DFT results

At the SevenNet-l3i5 (machine-learned potential) level, ScIr2Ga (No. 225) shows a volume per atom of 15.4 A^3/atom.
According to HSE06, Ag2CdO4 (No. 88) has a calculated direct band gap of 2.162 eV.
According to r2SCAN, YNi3Cu2 (No. 191) ((0001) biaxial strain, ε = -0.75%) has a calculated energy band gap of 0.00 eV.
According to MS-B86bl, Li3Lu3Zn2Ag (P-62m) has a density of states within about 0.4 eV of the Fermi energy of 0.804 states/eV per atom.
According to PET-OMat-S (machine-learned potential), Co2AlGe2 (No. 164) has a volume per atom of 13.7 A^3/atom.
According to PBEsol+SOC, V2Mn3 (I4/mmm) has a density of states within about 0.2 eV of the Fermi energy of 1.118 states/eV per atom.
At the HSE06 level, IrSnS (No. 14) shows a calculated direct band gap of 1.491 eV and a hole eff. mass (directional harmonic avg.) of 0.369 m₀.
According to PET-OMat-S (machine-learned potential), W2IrNiCu2Al2 (No. 115) (remark: doubtful: it relaxed to a cell whose proportions differ from the given one's by over 8%) has a bulk modulus of 197 GPa.
At the r2SCANh level, Ba3SiO (No. 74) (external pressure of 3 GPa) shows a calculated direct band gap of 0.461 eV.
At the LDA level, MgCdSnS3 (No. 156) ((11-20) biaxial strain, ε = -0.5%) shows a calculated energy band gap of 0.28 eV.
According to PBEsol, Pd3O8 (No. 148) has a calculated energy band gap of 0.00 eV.
At the HSE12 level, CdMg3Se2STe (No. 8) shows a calculated direct band gap of 2.783 eV.
According to r2SCAN, YTaN2O (Ima2) has a hole eff. mass (directional harmonic avg.) of 1.507 m₀, a Voigt–Reuss–Hill shear modulus of 104.0 GPa, a modulus of elasticity (Hill average) of 269.5 GPa, a Poisson's ratio (Voigt–Reuss–Hill average) of 0.295 and a speed of sound (longitudinal, polycrystalline) of 6.521 km/s.
At the PBEsol level, TaRhCoMn (I-4m2) shows a speed of sound (longitudinal, polycrystalline) of 5.321 km/s, a S-wave velocity of the polycrystalline material of 2.840 km/s and a Debye temperature from elastic wave velocities of 401.4 K.
According to HISS, In2SbS (P4/mmm) (remark: doubtful: the k-mesh, or the interpolation on it, may be too coarse) has a lowest Γ-point phonon frequency excluding acoustic modes (imaginary reported as negative) of -90.59 cm^-1.
At the r2SCAN level, FeSi (No. 221) ((111) biaxial strain, ε = -1%) shows a density of states within about 0.2 eV of the Fermi energy of 0.274 states/eV per atom, an E(ε) − E(0) of 2.749 meV/atom and a mean biaxial stress (tension positive) of -4.486 GPa.
According to HSE06, LaPtAu2 (No. 139) has a heat of formation of -0.73 eV atom⁻¹.
At the TM level, BaAg2SnS2Se2 (No. 5) ((001) biaxial strain, ε = +2%) shows a volume per atom of 26.5 A^3/atom.
According to r2SCAN+D3(BJ), Li2AgAuTiS4 (I222) has a volume per atom of 20.0 A^3/atom.
According to HSE06@PBE, RbBe2BO3F2 (No. 155) (in the unit cell of KBe2BO3F2) has a calculated direct band gap of 8.300 eV. Experimentally, unstrained RbBe2BO3F2 (R32) has an optical gap of 8.18 eV (UV absorption edge).
At the PBEsol level, InAl5As4P2 (P3m1) shows a hole eff. mass (directional harmonic avg.) of 0.306 m₀, a Voigt–Reuss–Hill shear modulus of 37.55 GPa, a modulus of elasticity (Hill average) of 96.22 GPa, a c11 of 128.3 GPa and a c12 of 51.70 GPa.
According to HSE03, Ba2FeO2F2 (No. 139) (in the unit cell of Sr2FeO2F2) has a maximum atom-resolved spin moment of 3.548 μ_B.
According to PET-MAD-S 1.6 (machine-learned potential), LuAlCO (P63mc) has a lowest Γ-point phonon frequency excluding acoustic modes (imaginary reported as negative) of 77.97 cm^-1, a mean phonon thermal conductivity κph at a temperature of 300 K of 20.89 W m⁻¹ K⁻¹, an in-plane (⊥ c) lattice thermal conductivity at 300 K of 21.99 W m⁻¹ K⁻¹, a lattice thermal conductivity in the c direction at 300 K of 18.68 W m⁻¹ K⁻¹ and an isotopically pure lattice thermal conductivity κ_pure at 300 K, averaged over x, y and z of 20.91 W m⁻¹ K⁻¹.
At the HSE06 level, Ba3BeN2O (No. 123) shows a calculated energy band gap of 1.47 eV.
At the HSE06+D3(BJ) level, GaBr (Cmcm) shows a calculated energy band gap of 1.29 eV.
At the r2SCAN level, BaSrSc2S6 (Cm) shows a heat of formation of -2.03 eV atom⁻¹.
At the LDA level, Ta2Si (No. 164) ((10-10) biaxial strain, ε = -3%) (remark: without LO-TO splitting) shows a highest-frequency Γ mode without LO–TO splitting of 444 cm^-1.
According to PET-OMat-S+D3(BJ) (machine-learned potential), Li2ThSnSe4 (No. 10) ((001) biaxial strain, ε = -1%) has a volume per atom of 23.4 A^3/atom.
At the r2SCAN level, Zn2Cu3Ge (R-3m) (on the lattice of Mg2Cu3Ge) shows an average distance from each atom to its closest neighbor of 2.599 Å and an avg. NN distance at the Zn site (16 neighbors) of 2.952 Å.
At the WC level, RbC2N2Br (No. 12) ((001) biaxial strain, ε = -0.75%) shows an E(ε) − E(0) of 0.196 meV/atom and a mean biaxial stress (tension positive) of -0.067 GPa.
According to r2SCAN, VRh (No. 65) has a volume per atom of 13.4 A^3/atom. Experimentally, VRh (P4/mmm) has a volume of 13.58 Å³/atom (diffraction).
According to GAM, SrCuRuGe2 (I-4m2) has a volume per atom of 19.6 A^3/atom.